DFT results

Experiment gives Zr3O (R-3c) a volume of 17.83 Å³/atom (diffraction).
Q: What does DFT (r2SCAN) give for Zr3O (R-3c)?
A: The zero point swelling is 0.42 % of volume, the volume at 300 K is 18.13 Å³/atom, the density at 300 K is 6.63 g/cm³, the static bulk modulus is 139 GPa, the bulk modulus at 0 K is 137 GPa and the bulk modulus at 300 K is 136 GPa.